First-principles data

Experimentally, MoSe1.5Te0.5 (alloy, P63/mmc) has an optical gap of 1.42 eV (1 layer, photoluminescence peak). We ran HSE06@PBE on ordered MoSe1.5Te0.5 in P3m1, no. 156 (+0.5% uniaxial strain parallel to [11-20]) and found that its theoretical minimum direct energy gap is 1.665 eV.

When MgHf2O5 (magnesium hafnium oxide) in Cmcm, no. 63 is calculated with HSE06@PBE, the theoretical band gap is 6.54 eV.

We ran PBEsol on Cu2ZnO4 (copper zinc oxide) in I41/a, no. 88 and found that its cell parameter a is 5.946 Å, its c-axis length is 8.060 Å, its crystallographic density Dx is 5.977 g cm⁻³, its ⟨dNN⟩ is 1.868 Å, its minimum distance from Cu to its nearest neighbors is 1.851 Å and its maximum first-shell Cu–neighbour separation r_max is 1.854 Å.

When LiGaGe-type LiZnSb is calculated with PW91, the E_form is -0.39 eV per atom.